Calculated properties

Q: What does HSE06 + spin-orbit coupling give for BaPd2S4 (P21/m)?
A: The intrinsic S at T = 900 K (DOS scattering model) is -941 μV/K.

Task: estimate the r²SCAN result for Sr2Pd3AuZn4 (No. 115).
Answer: V_zz(Au) 21.6 ×10²¹ V/m² and quadrupole asymmetry parameter for gold 0.00

Task: estimate the r2SCAN+rVV10 result for orthorhombic Cu3Al(100) covered by cubic PdSb2(111) (remark: the work of separation and contact potential missed their lab checks).
Answer: interface separation energy 2.00 J/m² and Φ(PdSb2) − Φ(Cu3Al) -0.32 eV

Q: What does r2SCAN shifted to the HSE06 gap give for IrS2Br (No. 166)?
A: The direct contribution to the absorption coefficient at 589 nm is 1.6 per μm.

Task: estimate the GW (G₀W₀@r2SCAN) result for Ag2GeS3 (No. 9).
Answer: calculated energy band gap 1.75 eV
When Ag2GeS3 (Cmc21) is measured, the band gap is 2.04 eV (powder, UV-vis diffuse reflectance).

Task: estimate the r2SCAN + spin-orbit coupling result for NbFeNiGa (No. 119).
Answer: m_orb(Fe) for M ∥ a 0.033 μ_B

Task: estimate the HSE06 + spin-orbit coupling result for holes in ScSnSe3 (Cmc21).
Answer: Seebeck coefficient (1e+18 cm⁻³ doping, 600 K) 4 μV/K and Seebeck coefficient (1e+19 cm⁻³ doping, 600 K) 4 μV/K

Q: What does GW (G₀W₀@r2SCAN) give for AgZnInTe3 (Cm)?
A: The calculated minimum direct band gap is 1.21 eV, the calculated fundamental gap including spin–orbit effects is 1.09 eV and the calculated minimum direct band gap with spin-orbit coupling is 1.09 eV.

Task: estimate the r2SCAN with HSE06 band edges result for H vacancy in CsCa(N3)3·H2O (P-1) (site 2i at 0.03 0.54 0.31, in equilibrium with the phases into which the crystal would decompose) (remark: further charges may be stable).
Answer: defect formation energy of the +1 charge state for E_F at the valence band edge 1.40 eV, defect formation energy of the 0 charge state for E_F at the valence band edge 1.40 eV and defect formation energy of the -1 charge state for E_F at the valence band edge 3.77 eV

Task: estimate the r²SCAN result for CsYb2F7 (No. 65).
Answer: formation energy -3.93 eV/atom

Task: estimate the r²SCAN result for the 193Ir Mössbauer spectrum of Y3Ir2PdSn3 (No. 189).
Answer: Mössbauer quadrupole splitting of iridium 6.62 mm/s, V_zz(Ir) 43.0 ×10²¹ V/m² and quadrupole asymmetry parameter for iridium 0.00

Task: estimate the r²SCAN result for the 197Au Mössbauer spectrum of Hf4PdAu (P4/mmm).
Answer: Mössbauer quadrupole splitting of gold -2.35 mm/s, V_zz(Au) -22.2 ×10²¹ V/m² and quadrupole asymmetry parameter for gold 0.00

Q: What does r²SCAN give for Ta2CuAu (No. 99)?
A: The unsigned quadrupole coupling constant (QCC) of Au is 92.3 MHz and the frequency of the uppermost Au NQR line is 46.2 MHz.

Task: estimate the G₀W₀@HSE06 result for KAg2SbS4 (No. 121) (geometry: r2SCAN-rVV10).
Answer: calculated minimum direct band gap 2.78 eV

Q: What does r²SCAN give for SbO(SO4) (P-1)?
A: The electron effective mass including polaronic renormalisation is 1.5 m_e and the h⁺ polaron eff. mass is 4.9 m_e.

Task: estimate the r²SCAN result for Hf2IrAu3 (No. 99).
Answer: V_zz(Ir) -24.9 ×10²¹ V/m², quadrupole asymmetry parameter for iridium 0.00, unsigned quadrupole coupling constant (QCC) of Ir 491 MHz and frequency of the uppermost Ir NQR line 245 MHz